With DFT-PBE, we obtain for Ge3SSe2 (space group I4/mmm) a volume of 22.0 Å3/atom. Calculations on KInSe2 (space group I-42d) (-2% biaxial strain in the (001) plane) with HSE06@PBE yield a calculated bandgap energy of 2.27 eV. As measured, KInSe2 (C2/c) has an optical gap of 2.71 eV (at an unstated temperature, from a Tauc plot of absorption, on a film). With MACE-MPA-0+D3(BJ) (machine-learned potential), we obtain for ordered In0.5Ga0.5Se (space group R3m) a formation energy from the elements of -0.54 eV per atom. Calculations on ordered Ga0.4Al0.6P0.4As0.6 (space group R3m) with DFT-PBEsol yield a mh* (harmonic average over directions) of 0.226 mₑ. With DFT-PBEsol, we obtain for BaZrGe2O7 (space group Imma) an a of 6.842 angstrom, a cell length b of 7.235 angstrom, a cell parameter along the c axis of 10.44 angstrom, a ρ of 6.246 g/cm³ and an average nearest-neighbor distance ⟨dNN⟩ of 1.984 angstrom. With RPBE, we obtain for CdMnTe2 (space group Cm) (+2.25% shear strain between [100] and [010]) a net spin moment of 0.00 μ_B/atom. Calculations on TiSSe (space group P-3m1) with DFT (LDA) yield a density of states within about 0.2 eV of the Fermi energy of 0.287 states/eV per atom. Calculations on Sn2GeSeTe2 (space group P-3m1) with HSE03 yield a calculated bandgap energy of 0.20 eV. With PET-MAD-S 1.6 (machine-learned potential), we obtain for hafnium(IV) silicate (space group I41/amd) (+1.2% uniaxial strain along [100]) a volume of 10.9 Å3/atom. When unstrained HfSiO4 (I41/amd) is measured, the volume is 10.73 Å³/atom (diffraction). With DFT-PBEsol, we obtain for TiV3O8 (space group P2/m) (-0.5% biaxial strain in the (001) plane) a net spin moment of 0.25 μ_B/atom. With r2SCAN+D3(BJ), we obtain for Sn2PbSi (space group R3m) (-1% uniaxial strain along [0001]) a density of states within about 0.2 eV of the Fermi energy of 0.086 states/eV per atom. Calculations on MoCrB8 (space group C2/m) (at 9 GPa) with DFT-PBEsol yield a calculated bandgap energy of 0.00 eV. With DFT-PBE, we obtain for luzonite-type In0.75Ga0.25As (space group P-43m) (-1.5% biaxial strain in the (001) plane) an elastic strain energy of 2.994 meV atom⁻¹ and an average in-plane stress (tensile positive) of -1.167 GPa. With DFT-r2SCAN, we obtain for strontium titanium oxide (space group P4mm) a calculated min. direct gap of 2.915 eV. As measured, SrTiO3 (Pm-3m) has a smallest direct gap of 3.74 eV (photoelectrolysis quantum efficiency). With DFT-PBE, we obtain for Ta3Mo3C4 (space group P3m1) a density of states within about 0.4 eV of the Fermi energy of 0.479 states/eV per atom. Calculations on LuScTa2O8 (space group C2) (-3% biaxial strain in the (001) plane, other dimensions held) with DFT-PBE (remark: doubtful) yield an effective mass of electrons of 1.55 mₑ.